{"compound": "Zr3Si", "space_group": "Pm-3m", "method": "r2SCAN meta-GGA", "atomic volume [Å3/atom]": 19.9}
{"compound": "CmSe2", "space_group": "Fm-3m", "method": "DFT-LDA", "total magnetic moment per atom [μB per atom]": 2.02}
{"compound": "In2AlGa3Zn2", "space_group": "Immm", "method": "SevenNet-l3i5 (machine-learned potential)", "atomic volume [Å3/atom]": 20.1}
{"compound": "NiZrAs", "space_group": "Cmcm", "system": "biaxially strained by +1.6% in the (001) plane, cell otherwise fixed", "method": "rev-vdW-DF2", "mean density of states in a window of roughly ±0.2 eV centred on E_F [states/eV per atom]": 0.904, "E(ε) − E(0) [meV atom⁻¹]": 7.976, "mean in-plane stress σ_∥ (positive = tensile) [GPa]": 4.498}
{"compound": "AuLiSe", "space_group": "Cmcm", "method": "r2SCAN meta-GGA", "direction-averaged hole mass m_h (harmonic mean) [m₀]": 0.425}
{"compound": "YAu", "space_group": "Cmcm", "method": "HSE06 hybrid DFT", "E_f [eV/atom]": -0.92}
{"compound": "Hf3ZrCN2", "space_group": "R3m", "system": "+1.5% uniaxial strain along [11-20]", "method": "GGA-PBEsol", "mean density of states in a window of roughly ±0.2 eV centred on E_F [states/eV per atom]": 0.452, "E(ε) − E(0) [meV atom⁻¹]": 0.615, "axial stress under uniaxial loading (tensile positive) [GPa]": 3.406}
{"compound": "CrRbCs2F6", "space_group": "Fm-3m", "method": "HSEsol", "atomic volume [Å3/atom]": 18.8}
{"compound": "PtCr2WC", "space_group": "P4/mmm", "system": "using the WCr2PtN cell parameters", "method": "WC", "total magnetic moment per atom [μB per atom]": 0.00}
{"compound": "SnTe", "space_group": "Pm-3m", "lab value": "SnTe (Fm-3m): volume 31.55 Å³/atom (diffraction)", "method": "GGA-PBEsol", "atomic volume [Å3/atom]": 27.6}
{"compound": "HfScAs", "space_group": "P4/nmm", "method": "PET-OMAD-S (machine-learned potential)", "lowest optical phonon frequency at Γ (imaginary shown as negative) [cm⁻¹]": 116.7}
{"compound": "ordered SnSe0.5Te0.5", "space_group": "P21/m", "method": "rev-vdW-DF2", "density [g/cm^3]": 6.134, "mean nearest-neighbor separation [Å]": 2.915, "lattice parameter along the a axis [Å]": 4.517, "b-axis length [Å]": 4.365, "c [Å]": 12.31, "conventional unit cell angle β [°]": 98.02}
{"compound": "WTa4C4", "space_group": "I4/m", "method": "MACE-MPA-0 (machine-learned potential)", "shear modulus (VRH average) [GPa]": 155.7, "Young's modulus E in the Hill approximation [GPa]": 398.9, "elastic stiffness constant C11 [GPa]": 488.7, "elastic stiffness constant C12 [GPa]": 190.0, "elastic stiffness constant C13 [GPa]": 182.4, "elastic stiffness constant C33 [GPa]": 672.3}
{"compound": "Al2CoTi2", "space_group": "R3m", "method": "DFT-LDA", "mean density of states in a window of roughly ±0.2 eV centred on E_F [states/eV per atom]": 0.993, "spin polarization ratio near the Fermi energy [%]": -3.37, "maximum spin magnetic moment on a single atom [μB]": 0.153}
{"compound": "NaHCl2", "space_group": "Pnnm", "system": "+3% [010] uniaxial strain", "method": "DD-PBE0", "calculated band gap E_g [eV]": 8.78}
{"compound": "GaYCO", "space_group": "R-3m", "method": "SevenNet-0 (machine-learned potential)", "K_0 [GPa]": 155}
{"compound": "ordered MnAl0.5Ga0.5", "space_group": "P4/mmm", "method": "GGA-PBEsol", "E_f [eV/atom]": -0.21}
{"compound": "MnCa2O3", "space_group": "Immm", "method": "OFR2", "total magnetic moment per atom [μB per atom]": 0.00}
{"compound": "Pb7SiC4", "space_group": "P3m1", "system": "pressure: 2 GPa", "method": "rVV10", "mean density of states in a window of roughly ±0.4 eV centred on E_F [states/eV per atom]": 0.351}
{"compound": "YSc2AlN4", "space_group": "C2/m", "method": "PET-OMat-S (machine-learned potential)", "K_0 [GPa]": 183}
{"compound": "Al3IrTi2", "space_group": "Cmmm", "method": "vdW-DF-C09", "mean density of states in a window of roughly ±0.2 eV centred on E_F [states/eV per atom]": 0.662}
{"compound": "CaLaGaPb", "space_group": "Amm2", "method": "vdW-DF3-opt1", "E_f [eV/atom]": -0.60}
{"compound": "Zn5Cd2S4Se3", "space_group": "R3m", "method": "PET-OMat-S (machine-learned potential)", "atomic volume [Å3/atom]": 23.3}
{"compound": "WNi8", "space_group": "I4/mmm", "system": "-2.4% uniaxial strain along [100]", "method": "GGA-PBEsol", "mean density of states in a window of roughly ±0.2 eV centred on E_F [states/eV per atom]": 1.202, "E(ε) − E(0) [meV atom⁻¹]": 6.160, "axial stress under uniaxial loading (tensile positive) [GPa]": -8.036}